Simulation summary

crystal & space group & system & theory & remark & result & experiment \\
\hline
HfZr5NbN7 & R3m & - & DFT-LDA & - & N(E) within ~0.4 eV of EF 0.334 states/eV per atom & - \\
LaIrGe & - & (001)-oriented film, roughly 10 angstroms thick, using the ordered phase's crystallographic axes & DFT (PBEsol) & - & work function Φ 3.55 eV & - \\
PbMn2Br6 & - & I-for-Br substitution (next to 3 Mn) in a sheet, 1/18 substitution & HSE06 hybrid DFT & - & calculated widest band gap in the vicinity of the Fermi level 4.154 eV; calculated energy gap between occupied and unoccupied states 4.154 eV; total magnetization of the cell 30 Bohr magnetons; maximum site-projected spin moment 4.579 Bohr magnetons & - \\
CsTlCu2Cl4 & I222 & (010) surface, slab thickness = 4.0 Å & HISS & - & CBM depth below vacuum 2.02 eV & - \\
Sr2ZnPBi & Cmc2_1 & (100) surface, slab thickness = 8.8 Å & r2SCAN meta-GGA & - & nearest-neighbor distance averaged over all atoms 2.678 angstrom; extent of the slab's atomic coordinates along the surface normal 6.877 angstrom; shortest nearest-neighbor distance 2.301 angstrom & - \\
ZnO & Pbca & neutral vacant Zn site, 32-atom simulation cell & r2SCAN meta-GGA & - & calculated widest band gap in the vicinity of the Fermi level 1.460 eV; calculated energy gap between occupied and unoccupied states 0.000 eV & undoped ZnO (P63mc): band gap = 3.2 eV (300 K) \\
CuC2N3 & Cmcm & Sn-for-Cu substitution, 1/6 substitution & r2SCAN+D3(BJ)-ATM & doubtful: the cell isn't fully relaxed & ΔE_sub 1.49 eV & - \\
Fe5AgPt3Ni & Pmm2 & - & r2SCAN meta-GGA & - & calculated E_gap 0.00 eV & - \\
Fe3Al & Fm-3m & - & PBEsol+DMFT & - & largest screened d-shell local moment in the paramagnetic phase 2.294 Bohr magnetons; max. instantaneous d moment 2.597 Bohr magnetons & - \\
L12 Pd3Sn & Pm-3m & Au-for-Sn substitution, with 12.5% gold & r2SCAN meta-GGA & doubtful & total magnetization of the cell 0.254 Bohr magnetons; maximum site-projected spin moment 0.011 Bohr magnetons & - \\
Ru2Cl5I & Amm2 & neutral vacant Cl site (site 2 of 3), 32-atom supercell, elemental reference states & r2SCAN+D3(BJ) & - & formation enthalpy 2.78 eV & - \\
Mg2NiSi & P6_3/mmc & - & r2SCAN meta-GGA & - & atomic volume 15.6 Å³ per atom & - \\
Na4Zn2FeCuF12 & Cm & - & DFT (PBEsol) & - & density 4.089 g/cm^3; nearest-neighbor distance averaged over all atoms 2.063 angstrom; unit-cell parameter a 10.10 angstrom; b lattice parameter 3.039 angstrom; unit cell dimension c 15.08 angstrom; lattice parameter β (conventional cell) 90.10 degrees & - \\
SnGe7C2 & I-4m2 & neutral Ge-on-C antisite, 50-atom cell & r2SCAN meta-GGA & - & N(E) within ~0.4 eV of EF 0.186 states/eV per atom & - \\
CaLa2Ru & C2/m & (100) surface, slab thickness = 6.3 Å & r2SCAN+SOC & doubtful: it includes the strain energy of another functional's geometry & γ_surf 0.44 J/m2 & - \\
beta-GaTe & - & P-for-Ga substitution, with 6.25% phosphorus & SOGGA & - & calculated widest band gap in the vicinity of the Fermi level 0.364 eV; calculated energy gap between occupied and unoccupied states 0.364 eV & GaTe (P63/mmc): smallest direct gap = 1.45 eV (film, optical transmission) \\